{"formula": "ScIn₃O₆", "sg": "R3", "case": "+0.8% (0001) biaxial strain", "xc": "DFT-PBEsol", "remark": "doubtful", "hole effective mass (harmonic mean over directions) [m₀]": 2.085}
{"formula": "HfVTi₂O₈", "sg": "Cmmm", "case": "ε_[100] = -1.6%, uniaxial", "xc": "vdW-DF-C09", "theoretical energy band gap [eV]": 0.00}
{"formula": "cubic SrTiO₃", "xc": "hybrid DFT (HSE06)", "theoretical energy band gap [eV]": 3.30, "expt.": "band gap 3.26 eV (an indirect gap, at a low temperature, by optical absorption, on a single crystal)"}
{"formula": "Re3B", "sg": "Cmcm", "case": "-1.5% biaxial strain in the (001) plane", "xc": "DFT (r2SCAN)", "lattice parameter a [angstrom]": 2.857, "lattice parameter b [angstrom]": 9.211, "c-axis length [angstrom]": 7.403, "volumetric mass density [g/cc]": 19.41, "mean nearest-neighbor separation [angstrom]": 2.208, "d_min(Re–first shell) [angstrom]": 2.196, "expt.": "Re3B (Cmcm): a = 2.89, b = 9.313, c = 7.258 Å (diffraction, on the paper's own axes); unstrained Re3B (Cmcm): density 19.66 g/cm³ (X-ray density)"}
{"formula": "ScTiCN", "sg": "R3m", "xc": "DFT-PBE", "cell volume per atom [Å^3/atom]": 10.9}
{"formula": "Ni₂PtCuAl₂", "sg": "P4̄m2", "case": "at 20 GPa", "xc": "DFT-PBEsol", "cell volume per atom [Å^3/atom]": 13.4}
{"formula": "B2 TaRu", "sg": "Pm-3m", "xc": "DFT-PBE", "density of states within about 0.2 eV of the Fermi energy [states/eV per atom]": 1.548, "average Fermi velocity [10⁵ m/s]": 3.026}
{"formula": "K₂NaCl₃", "sg": "I4/mmm", "xc": "PET-MAD-S 1.6 (machine-learned potential)", "cell volume per atom [Å^3/atom]": 28.3}
{"formula": "WMo₂CrN₄", "sg": "P3m1", "case": "-0.5% (0001) biaxial strain", "xc": "DFT-PBE", "remark": "doubtful", "lattice parameter a [angstrom]": 2.827, "c-axis length [angstrom]": 11.13, "volumetric mass density [g/cc]": 10.43, "mean nearest-neighbor separation [angstrom]": 2.120, "d_min(Mo–first shell) [angstrom]": 2.146, "distance from Mo to its farthest first-shell neighbor [angstrom]": 2.240}
{"formula": "413 MAX phase Ti₄AlN₃", "case": "ε_[0001] = -3%, uniaxial", "xc": "PET-MAD-S 1.6+D3(BJ) (machine-learned potential)", "strain energy E_s [meV/atom]": 10.04, "applied uniaxial stress (σ > 0 for tension) [GPa]": -9.629}
{"formula": "8H-SiC", "case": "+3% (0001) biaxial strain", "xc": "DFT-PBEsol", "lattice strain Δd/d_0 of the (0001) planes [%]": -0.604}
{"formula": "Ge₃C", "sg": "P3m1", "xc": "GFN1-xTB (tight binding)", "remark": "without LO-TO splitting", "ω_max(Γ) [cm^-1]": 674}